Calculated properties

HSE06@PBE run on Pb4Zn2SeTe5 in Pm, -2.4% biaxial strain in the (010) plane finished: calculated smallest direct gap = 1.327 eV
MS2 run on MnP-type IrSi in Pnma, at 5 GPa finished: density of states within about 0.2 eV of the Fermi level = 0.356 states/eV per atom
HSE06@PBE run on PtPdRb4C4 in C2/m, +1.5% shear strain between [010] and [100] finished: calculated smallest direct gap = 2.207 eV
PET-OMat-S (machine-learned potential) run on ceria (CeO2) in Fm-3m, +3% shear strain between [110] and [001] finished: energy relative to the unstrained cell = 1.918 meV/atom, shear stress = 1.485 GPa
DFT-PBE run on Ag in Fm-3m finished: mean Fermi velocity = 13.92 10⁵ m/s, shear modulus (Hill average) = 27.98 GPa, Young's modulus (Hill average) = 76.31 GPa, elastic constant C11 = 113.2 GPa, elastic constant C12 = 83.08 GPa, elastic constant C44 = 42.37 GPa; vs measured: shear modulus 29 GPa (fcc), Young's modulus 83 GPa (polycrystal, annealed, commercial purity), C11 122.2 GPa, C12 93.4 GPa (fcc, 298 K), C44 46 GPa (cubic, single crystal, 298 K)
DFT-PBE run on magnesium monoxide in Cmc21, on the lattice of CoO finished: mean distance to the nearest neighbour = 1.940 Å, mean distance from the Mg site to its 4 nearest neighbours = 1.948 Å
DFT-PBEsol run on Ge2CoZnS4 in P4/mmm (remark: doubtful) finished: net magnetic moment = 0.14 μB/atom
DFT (r2SCAN) run on hafnium(III) nitride in P63/mmc, +0.8% uniaxial strain along [0001] finished: density of states within about 0.2 eV of the Fermi level = 0.251 states/eV per atom, energy relative to the unstrained cell = 1.130 meV/atom, uniaxial stress, positive in tension = 4.314 GPa